First-principles data

r2SCAN-L run on hexagonal ScCuSn [P63mc] finished: formation energy = -0.54 eV/atom
WC run on SrMg4Sc [F-43m], +0.8% uniaxial strain along [110] finished: calculated band gap Eg = 0.00 eV
HSE06 run on NiAs-type PtSn, -0.8% biaxial strain parallel to (11-20) finished: calculated band gap Eg = 0.00 eV; vs experimental value: unstrained PtSn (B8_1, P63/mmc): band gap 0 eV (a metal, no gap)
HSE06 run on cubic Ti6PdSb [Pm-3] finished: calculated band gap Eg = 0.00 eV
vdW-DF2 run on monoclinic TaGaSeCl4 [C2] (remark: doubtful) finished: me* = 2.41 m_0
GW (G0W0 from HSE06) run on trigonal GaPbIO6 [P312], -0.5% biaxial strain parallel to (0001) finished: calculated band gap Eg = 4.53 eV
PBEsol run on tetragonal InZn5 [P4/mmm] finished: density of states N(E) averaged over approximately EF ± 0.2 eV = 0.295 states/eV per atom, elastic constant C11 = 101.3 GPa, elastic constant C12 = 68.13 GPa, elastic constant C13 = 56.00 GPa, elastic constant C33 = 99.67 GPa, elastic constant C44 = -4.92 GPa
GW (G0W0 from r2SCAN) run on monoclinic ordered Ba0.5Sr1.5MgSb2 [Cm] finished: calculated band gap Eg = 1.70 eV
PBEsol run on SrZrO2Te [P4mm] finished: Hill-averaged shear modulus GH = 33.21 GPa, polycrystalline Young's modulus (Hill) = 88.53 GPa, elastic constant C11 = 178.7 GPa, elastic constant C12 = 52.36 GPa, elastic constant C13 = 66.18 GPa
r²SCAN run on tetragonal Mg2PbSiSb4 [I-4], +0.8% biaxial strain parallel to (001) finished: calculated lowest direct bandgap = 0.570 eV
PBEsol run on Si3GeN4 [Pm] finished: average volume per atom = 13.0 Å3/atom
mTASK run on orthorhombic MgHgCdS3 [Imm2], in the MgHgZnS3 lattice finished: calculated lowest direct bandgap = 2.637 eV
SevenNet-0 (machine-learned potential) run on orthorhombic Mn2RhB2 [Cmmm], +3% [010]/[001] shear strain finished: strain energy per atom = 0.826 meV atom⁻¹, shear stress σs = 0.907 GPa
HSE06 run on tetragonal RhCuGa2 [I-4m2] finished: B0 = 158 GPa
PBEsol run on TaV2 Laves phase [Fd-3m], +1.6% biaxial strain parallel to (111) finished: average volume per atom = 14.8 Å3/atom; vs experimental value: unstrained TaV2 (Fd-3m): volume 15.29 Å³/atom (diffraction)
r²SCAN run on rhombohedral MgBeZn2Te4 [R3m], -2.4% biaxial strain parallel to (10-10) finished: strain energy per atom = 9.562 meV atom⁻¹, ⟨σ∥⟩ (tension positive) = -2.297 GPa
MS0 run on cubic SrPdCd4 [F-43m] finished: formation energy = -0.23 eV/atom
BLYP run on orthorhombic lanthanum lutetium oxide (LaLuO3) [Pnma] finished: average volume per atom = 15.4 Å3/atom
PBEsol+D3 run on orthorhombic ordered MgSe0.6Te0.4 [Imm2] (remark: doubtful: it includes the strain energy of another functional's geometry) finished: formation energy = -1.04 eV/atom
HSE06 run on rhombohedral NaICl2 [R-3m] finished: formation energy = -0.90 eV/atom
PBEsol run on tetragonal NiAu4Cd [P4/mmm] finished: lowest optical phonon frequency at Γ (imaginary shown as negative) = 52.61 cm⁻¹
BLYP run on BaPtZn2Ga [I4mm] finished: formation energy = -0.61 eV/atom
PBEsol run on LaHfAu2Ga2 [P-6m2] finished: density of states N(E) averaged over approximately EF ± 0.2 eV = 0.692 states/eV per atom, Hill-averaged shear modulus GH = 51.80 GPa, polycrystalline Young's modulus (Hill) = 133.9 GPa, elastic constant C11 = 214.6 GPa, elastic constant C12 = 90.14 GPa, elastic constant C13 = 72.86 GPa
r²SCAN run on MoS3 [Imma] finished: average volume per atom = 19.3 Å3/atom
r²SCAN run on tetragonal triiron silicide (Fe3Si) [I4/mmm] finished: net spin moment = 1.64 Bohr magnetons per atom; vs experimental value: Fe3Si (D0_3, Fm-3m): saturation moment per atom 1.15 μB (polycrystal, 300 K, MPMS magnetometry)
GW (G0W0 from r2SCAN) run on rhombohedral ordered Mg0.6Zn0.4S [R-3m] finished: calculated lowest direct bandgap = 3.295 eV
DD-r2SCANH run on monoclinic tin(IV) oxide (SnO2) [P21/c] finished: calculated lowest direct bandgap = 3.686 eV; vs experimental value: SnO2 (P42/mnm): band gap 3.5 eV (approximate)
r²SCAN run on trigonal Pt2CuB [P-3m1] finished: density of states N(E) averaged over approximately EF ± 0.2 eV = 0.197 states/eV per atom, average Fermi velocity = 7.683 10⁵ m/s, Hill-averaged shear modulus GH = 40.54 GPa, polycrystalline Young's modulus (Hill) = 113.7 GPa, elastic constant C11 = 233.2 GPa, elastic constant C12 = 160.5 GPa
SevenNet-0 (machine-learned potential) run on tetragonal Pd4CuGaAs [P4/mmm] finished: average volume per atom = 15.5 Å3/atom
optB88-vdW run on monoclinic Cu3ScAl2O6 [C2/m] (remark: doubtful: it includes the strain energy of another functional's geometry) finished: ΔH_mix relative to CuAlO2 (R-3m) and CuScO2 (R-3m) = 29.05 meV atom⁻¹
PBEsol run on orthorhombic gallium monosulfide (GaS) [Pnnm] (remark: doubtful) finished: average nearest-neighbor distance ⟨dNN⟩ = 2.326 Å, cell length a = 4.595 Å, b lattice parameter = 9.582 Å, mean separation ⟨d⟩ between gallium and its 4 closest neighbors = 2.372 Å
r²SCAN run on rhombohedral ordered GaP0.5Sb0.5 [R3m], +1.2% [0001] uniaxial strain finished: calculated band gap Eg = 0.00 eV